Simulation summary

GGA-PBEsol gives 4H-SiC (external pressure of 5 GPa) (remark: without LO-TO splitting) a top zone-centre optical mode of 927 cm⁻¹. Experiment gives SiC (3-layer polytype, F-43m) at ambient pressure a highest zone-centre phonon of 795 cm⁻¹ (Raman). rVV10 predicts that PtSSe in C2/m, #12 ((100)-plane biaxial strain: +1.2%) (remark: without LO-TO splitting) has a top zone-centre optical mode of 303 cm⁻¹. r²SCAN gives K2SrSnS4 in I-42m, #121 ((001)-plane biaxial strain: -3%) (remark: without LO-TO splitting) a top zone-centre optical mode of 335 cm⁻¹. GFN1-xTB (tight binding) predicts that ordered Si0.5Ge0.1Sn0.4 in R3m, #160 (remark: without LO-TO splitting) has a top zone-centre optical mode of 481 cm⁻¹. MACE-MPA-0 (machine-learned potential) predicts that ordered In0.6Ga0.4P0.4Sb0.6 in C2, #5 ((010)-plane biaxial strain: +1.6%) (remark: without LO-TO splitting) has a top zone-centre optical mode of 316 cm⁻¹. rev-vdW-DF2 predicts that NbS in P-6m2 (+2% biaxial strain in the (10-10) plane, other dimensions held) (remark: without LO-TO splitting) has a top zone-centre optical mode of 330 cm⁻¹. HSE predicts that Mg2ScSn in P4/mmm, #123 (external pressure of 2 GPa) (remark: without LO-TO splitting) has a top zone-centre optical mode of 286 cm⁻¹. GGA-PBEsol predicts that TiWCu in P4/nmm, #129 (remark: without LO-TO splitting) has a top zone-centre optical mode of 281 cm⁻¹. CHGNet 0.3.0 (machine-learned potential) predicts that TaMo4 in I4/m, #87 (under biaxial strain of +3.6% in the (001) plane, other dimensions fixed) (remark: without LO-TO splitting) has a top zone-centre optical mode of 120 cm⁻¹. MACE-MPA-0 (machine-learned potential) gives TaMn4Ru in F-43m, #216 ((111)-plane biaxial strain: +2%) (remark: without LO-TO splitting) a top zone-centre optical mode of 151 cm⁻¹. GGA-PBEsol gives CsF2 in I4/mmm, #139 (remark: without LO-TO splitting) a top zone-centre optical mode of 302 cm⁻¹. r²SCAN gives Ni3C in R-3c, #167 ((10-10)-plane biaxial strain: +2%) (remark: without LO-TO splitting) a top zone-centre optical mode of 685 cm⁻¹. LDA predicts that MgCuNiAl in F-43m, #216 (remark: without LO-TO splitting) has a top zone-centre optical mode of 335 cm⁻¹. HSE predicts that Rh2In3 in P-3m1, #164 (-2.4% [0001] uniaxial strain) (remark: without LO-TO splitting) has a top zone-centre optical mode of 218 cm⁻¹. r²SCAN predicts that In6GaAs3Sb4 in Cm (at 2 GPa) (remark: without LO-TO splitting) has a top zone-centre optical mode of 242 cm⁻¹. PET-OMat-S (machine-learned potential) gives DyRh2PtB in P4/mmm, #123 (remark: without LO-TO splitting) a top zone-centre optical mode of 572 cm⁻¹. MACE-MPA-0 (machine-learned potential) predicts that PtNi2Ga in P4/mmm, #123 (remark: without LO-TO splitting) has a top zone-centre optical mode of 226 cm⁻¹. r²SCAN gives Hg4SSeTe2 in I-42m (+2.4% uniaxial strain along [110]) (remark: without LO-TO splitting) a top zone-centre optical mode of 223 cm⁻¹. GGA-PBEsol predicts that La3Y2LuSb3Bi3 in Cm (remark: without LO-TO splitting) has a top zone-centre optical mode of 159 cm⁻¹. r²SCAN predicts that wurtzite CdSe in P6_3mc, #186 ((10-10)-plane biaxial strain: +1%) (remark: without LO-TO splitting) has a top zone-centre optical mode of 180 cm⁻¹. SevenNet-0 (machine-learned potential) predicts that Ga3Al2P2Sb3 in R3m (remark: without LO-TO splitting) has a top zone-centre optical mode of 402 cm⁻¹. HSE predicts that PbCdSnS3 in P3m1 (+0.75% biaxial strain in the (0001) plane) (remark: without LO-TO splitting) has a top zone-centre optical mode of 247 cm⁻¹. PET-OMat-S (machine-learned potential) gives Ti2Nb4CN5 in P3m1, #156 (remark: without LO-TO splitting) a top zone-centre optical mode of 649 cm⁻¹. HSE predicts that Na2MnSnCl6 in R3, #146 (remark: without LO-TO splitting) has a top zone-centre optical mode of 246 cm⁻¹.